First-principles data

We ran HSE on Cs₂Hg₃Ti₂S₈ (P1̄) and found that its V/N is 29.9 Å3/atom. When ordered In₀.₅Ga₁.₅S₂Te (Cm) is calculated with GGA-PBEsol, the ΔEf is -0.54 eV atom⁻¹. We ran r²SCAN on HfCuSi₂ (P4/nmm) and found that its a is 3.663 angstrom, its cell parameter along the c axis is 8.976 angstrom, its calculated density is 8.224 g/cm³, its average nearest-neighbor distance is 2.523 angstrom, its d_min(Hf–first shell) is 2.727 angstrom and its maximum first-shell Hf–neighbour separation r_max is 3.008 angstrom. As measured, it has a = 3.732, c = 8.99 Å (AsCuSiZr type, X-ray diffraction). We ran r²SCAN on LaGaSi₂ (P3̄m1) (lattice parameters set to LaAlSi₂ values) and found that its lowest optical-branch frequency at the BZ center (negative for an imaginary mode) is 56.87 1/cm. When V5RuSi2 (P-4m2) (on the lattice of V5RuGe2) is calculated with r2SCAN+SOC, the DOS within ~0.2 eV of EF is 0.504 states/eV per atom. When TiPt2S2Se4 (P3m1) is calculated with r2SCAN+D3(BJ)-ATM, the V/N is 21.1 Å3/atom. We ran SevenNet-0 (machine-learned potential) on Ti2WSi2 (P4/mbm) and found that its elastic tensor component C44 is 82.97 GPa, its νH is 0.340, its polycrystalline longitudinal sound velocity is 5.847 km s⁻¹, its transverse elastic wave velocity in the polycrystal is 2.876 km s⁻¹ and its Debye characteristic temperature from elastic data is 389.8 K. When ScCuIn (P6₃/mmc) is calculated with r2SCAN+SOC, the computed electronic band gap is 0.00 eV. We ran GGA-PBEsol on Ba₃Hf₂ZrO₉ (Cmmm) and found that its Voigt–Reuss–Hill shear modulus is 103.3 GPa, its Young's modulus E in the Hill approximation is 256.9 GPa, its νH is 0.244, its polycrystalline longitudinal sound velocity is 6.296 km s⁻¹ and its transverse elastic wave velocity in the polycrystal is 3.664 km s⁻¹. When Sn2Si3C3 (Pm) (on the lattice of Ge2Si3C3) is calculated with r²SCAN (remark: without LO-TO splitting), the highest-frequency Γ mode without LO–TO splitting is 1009 1/cm. When GaPOSe₃ (P1) is calculated with GGA-PBEsol, the average electronic part of the relative permittivity is 6.309 and the direction-averaged n(0) is 2.512. We ran GGA-PBEsol on CdZn₂S₃ (I4̄m2) (biaxial ε∥ = +3%, (001) plane) (remark: without LO-TO splitting) and found that its highest-frequency Γ mode without LO–TO splitting is 302 1/cm. We ran WC on ordered Sr₀.₅Ca₀.₅Br (R3̄m) and found that its DOS within ~0.2 eV of EF is 0.613 states/eV per atom and its average band velocity magnitude at EF is 3.321 10⁵ m/s. We ran HSE on NbW (Fd-3m) (-1% uniaxial strain along [001]) and found that its V/N is 16.5 Å3/atom. When RuAgZn₂ (P4/mmm) is calculated with DFT-LDA, the lowest optical-branch frequency at the BZ center (negative for an imaginary mode) is 109.5 1/cm. We ran GGA-PBEsol on TiMoCN (P3̄m1) and found that its ΔEf is -0.80 eV atom⁻¹. When Ta₄Nb₃ (P6/mmm) is calculated with r2SCAN-L, the DOS within ~0.2 eV of EF is 0.965 states/eV per atom. We ran optB88-vdW on Ca₃Cd₂Se₄Te (Cm) and found that its V/N is 26.7 Å3/atom. We ran HSE on NbZr₂CN₂ (Imm2) and found that its V/N is 11.7 Å3/atom. We ran GGA-PBEsol on LiAuC₂ (P6̄m2) (remark: without LO-TO splitting) and found that its highest-frequency Γ mode without LO–TO splitting is 2003 1/cm. As measured, it has a highest zone-centre phonon of 1998 cm⁻¹ (Raman). We ran GGA-PBEsol on ordered Mg₀.₅Hg₀.₅Se₀.₇₅Te₀.₂₅ (P3m1) (biaxial ε∥ = -1%, (0001) plane) and found that its lowest optical-branch frequency at the BZ center (negative for an imaginary mode) is 19.48 1/cm. We ran GGA-PBEsol on LaTi₂Ni (P4/mmm) and found that its ΔEf is 0.01 eV atom⁻¹. We ran r2SCAN+rVV10 on Ti₄GeC₂S (P6̄m2) (lattice parameters set to Hf₄GeC₂S values) and found that its DOS within ~0.2 eV of EF is 0.490 states/eV per atom. We ran r²SCAN on SrBi₂HfO₆ (R3) and found that its computed electronic band gap is 3.49 eV. We ran r²SCAN on Ba4MgZn3Ge4 (I-42m) and found that its lowest optical-branch frequency at the BZ center (negative for an imaginary mode) is 62.48 1/cm. We ran DFT-LDA on L12 Pt3Cu (Pm-3m) and found that its DOS within ~0.2 eV of EF is 0.888 states/eV per atom. When ordered SrAgP₀.₅As₀.₅ (P6̄m2) is calculated with GGA-PBEsol, the lowest optical-branch frequency at the BZ center (negative for an imaginary mode) is 62.17 1/cm. We ran r²SCAN on ScCuOSe (P4/nmm) and found that its ΔEf is -2.04 eV atom⁻¹. We ran PBE0 on Cd2Hg4STe5 (P3m1) (+1.5% uniaxial strain along [1-100], other dimensions held) (remark: doubtful) and found that its computed electronic band gap is 0.44 eV. We ran DFT-LDA on XeF2 (I4/mmm) (at 6 GPa) and found that its lowest optical-branch frequency at the BZ center (negative for an imaginary mode) is 192.2 1/cm. We ran PET-MAD-S 1.6 (machine-learned potential) on ordered CaHf₀.₅Zr₀.₅Sb₀.₅P₁.₅ (Pm) (at a pressure of 2 GPa) (remark: without LO-TO splitting) and found that its highest-frequency Γ mode without LO–TO splitting is 323 1/cm. We ran SevenNet-l3i5+D3(BJ) (machine-learned potential) on Sr₂Ca₄TeSe₅ (C2) (remark: without LO-TO splitting) and found that its highest-frequency Γ mode without LO–TO splitting is 225 1/cm.